Calculated properties

- AlCl3, atomically thin sheet: r2SCAN calculated smallest direct gap 6.279 eV
- Pt2CuAl (space group P4/mmm): PBEsol volume 13.7 Å³ per atom
- BiCsMg (space group P4/nmm, no. 129): LDA elastic constant C13 13.32 GPa, elastic constant C33 33.04 GPa, elastic constant C44 6.63 GPa, Poisson's ratio (Hill average) 0.268, longitudinal speed of sound in a polycrystal 2.564 km/s, transverse speed of sound in a polycrystal 1.443 km/s
- O3S3Sc4 (space group P2/m, no. 10), under 12 GPa pressure: PBEsol volume 13.8 Å³ per atom
- SnGe7Si2 (space group R3m), -2% biaxial strain in the (0001) plane: PBE lattice constant a 4.008 Å, lattice constant c 50.72 Å, density 4.824 g/cm³, mean distance to the nearest neighbour 2.465 Å, shortest distance from Si to its first shell of neighbours 2.426 Å, longest distance from Si to its first shell of neighbours 2.624 Å
- artroeite (AlF3H2O2Pb), under biaxial strain of +2.4% in the (001) plane: CHGNet 0.3.0 (machine-learned potential) volume 11.8 Å³ per atom; vs experiment: unstrained AlF3H2O2Pb (P-1): volume 11.03 Å³/atom (diffraction)
- rock-salt HfB (space group Fm-3m): PBEsol density of states within about 0.2 eV of the Fermi level 0.538 states/eV per atom, mean Fermi velocity 6.875 10⁵ m/s
- ordered ZnS0.75Te0.25 (space group Cm, no. 8): TASK (remark: doubtful) hole mass (harmonic mean over directions) 0.418 m_e
- ordered In0.5Al0.5Sb (space group R3m, no. 160), under 0.5 GPa pressure: PBE (remark: without LO-TO splitting) highest zone-center phonon 302 cm⁻¹
- IrMn11Rh3 (space group Fm-3m, no. 225): PBE largest spin moment on one atom 3.420 μB
- Co3O6Te (space group R3, no. 146): r2SCAN (remark: not the ground state) formation energy -1.15 eV per atom
- S3SeSnTi (space group P3m1, no. 156), under biaxial strain of +0.8% in the (0001) plane: LDA volume 20.5 Å³ per atom
- CaGa3H3Si3Sr2 (space group R3, no. 146): PBEsol (remark: doubtful: the gap is so narrow that the bands may be inverted) electron effective mass 0.28 electron masses
- Bi2Cl8Hg3S2 (space group C2/m, no. 12), under biaxial strain of -1% in the (001) plane: PBE0@PBE calculated smallest direct gap 4.950 eV; vs experiment: unstrained Bi2Cl8Hg3S2 (C2/m): band gap 3.26 eV (optical measurement)
- GeHfO14Sc4Si2 (space group Cm, no. 8): r2SCAN electron effective mass 2.36 electron masses
- ordered W0.25Mo0.75S2 (space group P-6m2, no. 187), under biaxial strain of +2% in the (0001) plane: PBE hole mass (harmonic mean over directions) 0.619 m_e
- HgZn3Te4 (space group Amm2), -3% uniaxial strain along [010]: PET-MAD-S 1.6 (machine-learned potential) volume 29.8 Å³ per atom
- ordered Al1.5Ga0.5O3 (space group R3, no. 146): PBE lattice constant a 4.871 Å, lattice constant c 13.24 Å, density 4.515 g/cm³, mean distance to the nearest neighbour 1.887 Å
- As2CaMn2 (space group P-3m1, no. 164), under biaxial strain of +2% in the (0001) plane: PBE magnetic moment 0.00 μB per atom
- MoN3Zr2 (space group P-3m1, no. 164), -2.4% [0001] uniaxial strain, lateral dimensions fixed: LDA density of states within about 0.2 eV of the Fermi level 0.498 states/eV per atom
- InN3Y2 (space group P-3m1, no. 164), +1% axial strain in the [0001] direction: PBE energy relative to the unstrained cell 1.134 meV/atom, uniaxial stress, positive in tension 2.741 GPa
- ordered PbTi0.5Zr0.5O3 (space group P4/mmm, no. 123): AM05 calculated smallest direct gap 1.656 eV
- GeHfO4 (space group P-4m2, no. 115): PBEsol (remark: doubtful: it includes the strain energy of another functional's geometry) formation energy -2.56 eV per atom
- zinc-blende Sn0.5Ge0.5: GFN1-xTB (tight binding) (remark: without LO-TO splitting) highest zone-center phonon 229 cm⁻¹